First-principles data

Pb6Rh2Cs (P4/mbm) by DFT (PBE) -> volume per atom 31 Å^3/atom
IrRu3YLa (P-3m1), (0001) surface plane by DFT (PBE) -> surface energy σ 1.3 J/m^2
FeSi53 (F-43m) by DFT (r2SCAN) -> largest atomic magnetic moment 2.90 μ_B, J_s 0.00 T, abs((N_↑ − N_↓)/(N_↑ + N_↓)) at E_F 0.0 %, energy of the lowest non-ferromagnetic order relative to the ferromagnetic state -38 meV per magnetic atom
PoO2 (Fm-3m), (331) surface by r2SCAN+rVV10 -> ionisation energy 5.7 eV
Lu2Zr3Pt3 (Ama2) by DFT (r2SCAN) -> density ρ 12.19 g/cm^3, cohesive energy 6.34 eV atom⁻¹, density of states at the Fermi level 1.032 per eV per atom
ScCuS2 (P3m1) by r2SCAN+rVV10 -> volume per atom 18 Å^3/atom [measured: volume = 18.40 Å³/atom (diffraction)]
SiO2(0.7 nm)/HfO2(2.1 nm)/VN structure having 1 Sc and 2 Zr in its capping plane, 3 atom(s) missing from its oxygen plane and 4 missing from its contact plane by PBE -> threshold voltage (Vt) 0.481 V, log10 gate leakage -6.26 A/cm², channel carrier density n_s 2.93 10¹²/cm², effective workfunction 4.69 eV, ideal work of separation 6.81 J/m^2
PbI2 (Pmmn), (001) surface plane by rev-vdW-DF2 -> ionisation energy 6.6 eV